DFT results

| Formula | Symmetry | Case | lab value | Theory | Remark | Result |
|---|---|---|---|---|---|---|
| Sr2H3I | P-3m1 | - | a = 4.26, c = 7.749 Å | DFT (PBE) | - | lattice constant a 4.248 Å; lattice constant c 7.718 Å |
| FeMnV2 | P4/mmm | Cr atom occupying a Fe lattice site (Cr_Fe), with 12.5% chromium | - | DFT (PBE) | - | lattice constant a 2.875 Å; lattice constant c 5.733 Å; mean distance from the doped site to its 8 nearest neighbours 2.486 Å; change in volume per atom 0.020 % |
| Se | Pbam | substitutional I dopant (ISe), with 6.25% iodine | - | DFT (PBEsol) | - | lattice constant a 4.109 Å; lattice constant b 8.241 Å; lattice constant c 2.787 Å; mean distance from the doped site to its 6 nearest neighbours 3.058 Å; change in volume per atom 5.741 % |
| BaPb3 | R-3m | - | a = 7.298, c = 25.765 Å (hR36), density 9.62 g/cm³ (Mg3In type, single crystal, X-ray density, single-crystal X-ray diffraction) | DFT-LDA | - | lattice constant a 7.191 Å; lattice constant c 25.16 Å; density 10.07 g/cm³; mean distance to the nearest neighbour 3.321 Å; shortest distance between two atoms 3.162 Å |
| Hf3O | R-3c | - | - | DFT (PBE) | - | lattice constant a 5.598 Å; lattice constant c 15.39 Å |
| Mg8S3Se5 | R3m | - | - | r2SCAN meta-GGA | - | lattice constant a 4.121 Å; lattice constant c 80.88 Å |
| Mg4N4Zr | P-43m | Li atom occupying a Mg lattice site (LiMg) (site 2 of 2), substituted fraction x = 1/16 | - | DFT (PBE) | - | lattice constant a 4.925 Å; mean distance from the doped site to its 4 nearest neighbours 2.147 Å; change in volume per atom -1.010 % |
| Cl3CsTl | Fm-3m | - | - | r2SCAN meta-GGA | - | lattice constant a 11.16 Å; density 4.239 g/cm³; mean distance to the nearest neighbour 2.912 Å; mean distance from Cs to its 12 nearest neighbours 3.950 Å |
| ordered AlP0.5As0.5 | R3m | Ge atom occupying an Al lattice site (GeAl) (next to 1 As and 3 P), substituted fraction x = 1/14 | - | r2SCAN meta-GGA | - | lattice constant a 3.955 Å; lattice constant c 19.31 Å; mean distance from the doped site to its 4 nearest neighbours 2.494 Å; change in volume per atom 0.733 % |
| B2 AlCo | - | - | a = 2.86 Å (CsCl type) | DFT (PBEsol) | - | lattice constant a 2.823 Å |
| O5Ta2 | Cmmm | N atom occupying an O lattice site (NO) (site 3 of 3), 20% N doping, +0.8% biaxial strain in the (001) plane | - | DFT (PBEsol) | - | lattice constant a 3.870 Å; lattice constant b 13.11 Å; lattice constant c 3.885 Å; mean distance from the doped site to its 2 nearest neighbours 1.920 Å; change in volume per atom 0.747 % |
| Ti2ZrN3 | I4/mmm | - | - | DFT (PBEsol) | - | lattice constant a 3.080 Å; lattice constant c 13.01 Å |
| GeMgN2 | R3m | - | - | r2SCAN meta-GGA | - | lattice constant a 3.199 Å; lattice constant c 16.15 Å |
| In6Al2N7As | Cm | Ge substituting for In (site 5 of 6), 1 in 12 | - | DFT (PBE) | - | lattice constant a 24.13 Å; lattice constant b 3.490 Å; lattice constant c 6.131 Å; mean distance from the doped site to its 4 nearest neighbours 1.944 Å; change in volume per atom -1.882 % |
| SnSiGe2 | P3m1 | Al substituting for Sn, 1 in 9 | - | DFT (PBEsol) | - | lattice constant a 4.093 Å; lattice constant c 6.797 Å; mean distance from the doped site to its 4 nearest neighbours 2.453 Å; change in volume per atom -1.096 % |
| As6Ga5In | Cm | - | - | DFT (PBEsol) | - | lattice constant a 7.046 Å; lattice constant b 12.21 Å; lattice constant c 7.046 Å; density 5.306 g/cm³; mean distance to the nearest neighbour 2.472 Å; β of the conventional cell 109.5 ° |
| ζ′-Au5Sn | - | - | a = 5.092, c = 14.333 Å (diffraction) | DFT (PBEsol) | - | lattice constant a 5.079 Å; lattice constant c 14.39 Å |
| COTi2 | R-3m | - | - | DFT (PBEsol) | - | lattice constant a 3.006 Å; lattice constant c 15.01 Å; density 5.247 g/cm³; mean distance to the nearest neighbour 2.111 Å; shortest distance between two atoms 2.080 Å |
| Cu2OSe | P-4m2 | F atom occupying an O lattice site (FO), with 12.5% fluorine | - | DFT (PBE) | - | lattice constant a 3.259 Å; lattice constant c 5.936 Å; mean distance from the doped site to its 4 nearest neighbours 2.195 Å; change in volume per atom 1.244 % |
| rock-salt MnO | Fm-3m | Sb substituting for Mn, 1 in 16 | - | DFT (PBE) | not the ground state | lattice constant a 4.511 Å; mean distance from the doped site to its 6 nearest neighbours 2.314 Å; change in volume per atom 4.633 % |
| NbTe4W | P-6m2 | As atom occupying a Te lattice site (AsTe) (next to 3 W), substituted fraction x = 1/16 | - | rev-vdW-DF2 | - | lattice constant a 3.591 Å; lattice constant c 13.73 Å; mean distance from the doped site to its 3 nearest neighbours 2.563 Å; change in volume per atom -1.670 % |
| half-Heusler NiSiTi | - | - | - | DFT (PBE) | - | lattice constant a 5.575 Å; density 5.162 g/cm³; mean distance to the nearest neighbour 2.414 Å; mean distance from Ni to its 8 nearest neighbours 2.414 Å |
| C5Ti8 | R-3m | N atom occupying a C lattice site (NC) (site 2 of 3), substituted fraction x = 1/10 | - | r2SCAN meta-GGA | - | lattice constant a 6.100 Å; lattice constant c 14.85 Å; mean distance from the doped site to its 6 nearest neighbours 2.146 Å; change in volume per atom -0.734 % |
| ordered Ga0.5Al0.5Te | - | sheet, -0.8% in-plane biaxial strain | - | DFT (PBEsol) | - | lattice constant a 4.014 Å; height between the outermost atoms 5.091 Å |
| LiCa2Mg | Fm-3m | - | - | DFT (PBE) | - | lattice constant a 7.953 Å |
| CoHfNiSi2 | I-4m2 | - | - | DFT (PBEsol) | - | lattice constant a 3.682 Å; lattice constant c 9.648 Å; density 8.946 g/cm³; mean distance to the nearest neighbour 2.356 Å; shortest distance between two atoms 2.233 Å |
| CuAu-ordered InAlAs2 | P-4m2 | - | - | DFT (PBE) | - | lattice constant a 4.204 Å; lattice constant c 5.945 Å |
| ordered Sc0.75In0.25N | Fmmm | - | - | DFT (PBE) | - | lattice constant a 6.428 Å; lattice constant b 9.161 Å; lattice constant c 12.90 Å |
| B4Y | P4/mbm | F atom occupying a B lattice site (FB) (site 2 of 3), substituted fraction x = 1/32 | - | DFT-LDA | - | lattice constant a 7.051 Å; lattice constant c 3.993 Å; mean distance from the doped site to its 5 nearest neighbours 2.072 Å; change in volume per atom 1.908 % |
| macedonite (O3PbTi) | - | Ga atom occupying a Pb lattice site (GaPb), with 12.5% gallium | - | DFT (PBEsol) | - | lattice constant a 3.841 Å; lattice constant c 4.335 Å; mean distance from the doped site to its 8 nearest neighbours 2.542 Å; change in volume per atom 1.702 % |
| AgAl | P2/m | - | - | DFT (PBE) | - | lattice constant a 5.092 Å; lattice constant b 2.936 Å; lattice constant c 9.269 Å |
| ordered Sc0.8In0.2N | R-3m | Si atom occupying a N lattice site (SiN) (site 1 of 3), with 6.67% silicon | - | DFT (PBEsol) | - | lattice constant a 3.245 Å; lattice constant c 39.37 Å; mean distance from the doped site to its 6 nearest neighbours 2.481 Å; change in volume per atom 4.377 % |